Calculated properties

alpha′-InAg$_{3}$ (under biaxial strain of +0.8% in the (111) plane) was studied in DFT (PBE), where its lowest optical phonon at the zone centre (negative if imaginary) equals 83.01 cm⁻¹. Within DFT (PBEsol), B2 PdMg (+3% uniaxial strain parallel to [001]) is found to have a lowest optical phonon at the zone centre (negative if imaginary) of 247.8 cm⁻¹. ordered CdSe$_{0.75}$Te$_{0.25}$ [P3m1, trigonal] (+3% uniaxial strain parallel to [0001]) was studied in r2SCAN meta-GGA, where its lowest optical phonon at the zone centre (negative if imaginary) equals 25.63 cm⁻¹. Within DFT (PBEsol), Sn2Si3 [R-3m] (on the lattice of Ge2Si3) is found to have a lowest optical phonon at the zone centre (negative if imaginary) of -30.65 cm⁻¹. Within PET-OMAD-S+D3(BJ) (machine-learned potential), TaAs$_{2}$ [C2/m, monoclinic] (under biaxial strain of +1.6% in the (010) plane) is found to have a lowest optical phonon at the zone centre (negative if imaginary) of 118.9 cm⁻¹. wurtzite CdSe [P6$_{3}$mc, hexagonal] (under biaxial strain of +1.6% in the (0001) plane) was studied in PW91, where its lowest optical phonon at the zone centre (negative if imaginary) equals 30.30 cm⁻¹. Within MACE-MPA-0 (machine-learned potential), ordered In$_{0.25}$Ga$_{0.5}$Al$_{0.25}$Sb [R3m, rhombohedral] is found to have a lowest optical phonon at the zone centre (negative if imaginary) of 33.55 cm⁻¹. Within DFT-LDA, TiSi [Cmmm, orthorhombic] is found to have a lowest optical phonon at the zone centre (negative if imaginary) of 145.9 cm⁻¹. Al$_{4}$CoIr [P4/mmm, tetragonal] was studied in MACE-MPA-0 (machine-learned potential), where its lowest optical phonon at the zone centre (negative if imaginary) equals 114.0 cm⁻¹. Within SevenNet-l3i5 (machine-learned potential), Al$_{2}$Sc$_{5}$N$_{7}$ [C2/m, monoclinic] is found to have a lowest optical phonon at the zone centre (negative if imaginary) of -129.3 cm⁻¹. Experiment gives unstrained MgO (Fm-3m) an electronic permittivity of 2.95 (table mostly at 300 K) and a refractive index of 1.7227 (polycrystal, at 1000 nm, 293 K). Within DFT-LDA, MgO [Fm$\bar{3}$m, cubic] (under biaxial strain of +2.4% in the (111) plane) is found to have a lowest optical phonon at the zone centre (negative if imaginary) of 372.8 cm⁻¹, a mean electronic relative permittivity of 3.216, a long-wavelength refractive index (mean over directions) of 1.793 and a birefringence (extraordinary less ordinary index) of -0.014. Within MACE-MPA-0 (machine-learned potential), ZnNa$_{2}$O$_{2}$ [Ibam, orthorhombic] is found to have a lowest optical phonon at the zone centre (negative if imaginary) of -65.25 cm⁻¹. Cs2Sn2Cl3Br3 [P-4m2] was studied in PET-OMat-S (machine-learned potential), where its lowest optical phonon at the zone centre (negative if imaginary) equals -95.35 cm⁻¹. Within DFT (PBE), fluorite-type Sn$_{2}$Pt [Fm$\bar{3}$m, cubic] is found to have a lowest optical phonon at the zone centre (negative if imaginary) of 121.3 cm⁻¹. Within PBE+D3(BJ), InTe [R3m, rhombohedral] (constrained to the InSe lattice) is found to have a lowest optical phonon at the zone centre (negative if imaginary) of 35.63 cm⁻¹. AgPtZr$_{2}$ [P4/mmm, tetragonal] (constrained to the Zr$_{2}$PtCu lattice) was studied in EAM (force field), where its lowest optical phonon at the zone centre (negative if imaginary) equals 118.8 cm⁻¹. Within DFT (PBEsol), NiSi [Cmmm, orthorhombic] (constrained to the TiSi lattice) is found to have a lowest optical phonon at the zone centre (negative if imaginary) of -136.5 cm⁻¹. Within PET-OMat-S (machine-learned potential), NbP [I4$_{1}$md, tetragonal] is found to have a lowest optical phonon at the zone centre (negative if imaginary) of 177.9 cm⁻¹. pyrochlore Ru$_{2}$Cd$_{2}$O$_{7}$ was studied in SevenNet-l3i5 (machine-learned potential), where its lowest optical phonon at the zone centre (negative if imaginary) equals 55.39 cm⁻¹. C7Sn [Cm] was studied in MACE-MPA-0 (machine-learned potential), where its lowest optical phonon at the zone centre (negative if imaginary) equals 84.61 cm⁻¹. Within DFT (PBE), RuAl2 [I4/mmm] (at 15 GPa) is found to have a lowest optical phonon at the zone centre (negative if imaginary) of 289.6 cm⁻¹. Within DFT (PBEsol), ordered InP$_{0.5}$As$_{0.5}$ [Pm, monoclinic] is found to have a lowest optical phonon at the zone centre (negative if imaginary) of 39.97 cm⁻¹. Within SevenNet-l3i5 (machine-learned potential), In$_{3}$Sc$_{4}$N$_{7}$ [C2/m, monoclinic] is found to have a lowest optical phonon at the zone centre (negative if imaginary) of 131.1 cm⁻¹. ordered CdS$_{0.5}$Se$_{0.5}$ [P$\bar{6}$m2, hexagonal] (under biaxial strain of +2.4% in the (0001) plane) was studied in PBEsol+D3, where its lowest optical phonon at the zone centre (negative if imaginary) equals 52.52 cm⁻¹.